First-principles data

Formula  Space group  System  lab value  Theory  Remark  Result
W3TlO9  P6mm  -1.2% biaxial strain in the (10-10) plane  -  PET-OMat-S (machine-learned potential)  -  strain energy 5.685 meV per atom; half-trace of the in-plane stress tensor (compression negative) -5.342 GPa
SnPbCd2Zn4Te8  Pm, #6  (010) biaxial strain, ε = -1.2%  -  r2SCAN  -  lattice parameter a 8.752 Å; unit-cell parameter b 4.486 Å; c lattice constant 13.28 Å; theoretical density 5.902 g/cm^3; ⟨dNN⟩ 2.711 Å; d_min(Te–first shell) 2.626 Å
GeSiO4  Cmmm, #65  -  -  PBEsol  -  formation enthalpy -2.24 eV/atom
LaMnSO6  C2/c  -  -  PBE+U  -  formation enthalpy -2.27 eV/atom
Cd2SeTe  P3m1, #156  (0001) biaxial strain, ε = +1.5%  -  PBE+D3+SOC  doubtful: the gap is so narrow that the bands may be crossed or inverted  theoretical electronic band gap 0.07 eV
Mn2PtPd5  P4/mmm, #123  -  -  r2SCAN  -  near-Fermi-level density of states (DOS, window half-width ≈ 0.2 eV) 0.809 states/eV per atom; spin polarization ratio near the Fermi energy -22.52 %; maximum local spin moment 4.152 μB
LuCr4Ge2  P4_2/mnm, #136  -  -  PBE  -  formation enthalpy -0.09 eV/atom
K2Zn6O7  P4_2/mnm, #136  (100) biaxial strain, ε = +1.5%  unstrained K2Zn6O7 (P42nm): volume = 13.20 Å³/atom (diffraction)  r2SCAN  -  average volume per atom 13.3 Å³/atom
diamond cubic Pb  -  -  -  PBE  -  near-Fermi-level density of states (DOS, window half-width ≈ 0.2 eV) 0.307 states/eV per atom; mean carrier speed at the Fermi energy 7.663 10⁵ m/s
Ag2BiPS4  C2/m, #12  -  -  PET-OMat-S+D3(BJ) (machine-learned potential)  -  Voigt–Reuss–Hill shear modulus 22.48 GPa; E_VRH 61.21 GPa; Poisson's ratio (Hill) 0.361; longitudinal sound velocity vl (polycrystalline) 4.047 km s⁻¹; speed of sound (shear waves, polycrystal) 1.887 km s⁻¹; Debye temperature from elastic wave velocities 236.3 K
TaSn2S4Se2  P-3m1, #164  -  -  PBE+D3(BJ)  -  formation enthalpy -0.63 eV/atom
CdBeSeTe  P3m1, #156  -  -  PBE  -  formation enthalpy -0.49 eV/atom
La5Pb3  P6_3/mcm, #193  (0001)-plane biaxial strain: +2.4%, cell clamped out of plane  -  r2SCAN  -  ⟨dNN⟩ 3.388 Å; d_min(La–first shell) 3.343 Å; d_max from La to its first coordination shell 4.301 Å
TaWSe4  P-6m2  -  -  optB88-vdW  -  average volume per atom 22.2 Å³/atom
2H-WTe2  -  -  WTe2 (Pmn21): Young's modulus = 149.1 GPa (monolayer)  LDA  -  Voigt–Reuss–Hill shear modulus 43.38 GPa; E_VRH 102.8 GPa; elastic tensor component C11 153.0 GPa; elastic tensor component C12 31.88 GPa; elastic tensor component C13 19.25 GPa
LiH2N  Pccn, #56  -  -  r2SCAN+D3(BJ)  doubtful: it includes the strain energy of another functional's geometry  ΔE (vs. I-4 phase) 21.56 meV per atom
Mg3CdZn2Te6  P3m1, #156  -  -  PBEsol  -  theoretical direct gap Eg,dir 1.097 eV
Al4SbAs3  P-43m, #215  -  -  PBE  -  lowest zone-center optical phonon frequency (negative if imaginary) 83.05 cm-1; refractive index difference ne − no 0.000
K4PtNiH4  P4/mmm, #123  ε_[110] = -1%, uniaxial  -  PBEsol  -  lattice parameter a 4.007 Å; c lattice constant 12.00 Å; theoretical density 3.570 g/cm^3; ⟨dNN⟩ 2.076 Å; d_min(Ni–first shell) 1.565 Å; d_max from Ni to its first coordination shell 1.565 Å
MgCd2ZnS4  P3m1, #156  with the lattice vectors of MgCd2ZnSe4  -  PBE  -  theoretical electronic band gap 1.31 eV
Mg3SnS2Te2  P4/mmm  -  -  PET-OMat-S (machine-learned potential)  -  Voigt–Reuss–Hill shear modulus 27.05 GPa; E_VRH 68.17 GPa; elastic tensor component C11 95.35 GPa; elastic tensor component C12 35.20 GPa; elastic tensor component C13 25.20 GPa; elastic tensor component C33 71.31 GPa
spinel MgGa2O4  Fd-3m, #227  (001)-plane biaxial strain: +2%, cell clamped out of plane  -  PET-OMAD-S (machine-learned potential)  -  strain energy 9.044 meV per atom; half-trace of the in-plane stress tensor (compression negative) 6.641 GPa
LaFe4Ni5In2  P4/mbm  -  -  PBE  -  average volume per atom 14.6 Å³/atom
CdZnNbVO7  P1  -1% biaxial strain in the (001) plane  -  PBEsol0  -  theoretical electronic band gap 5.12 eV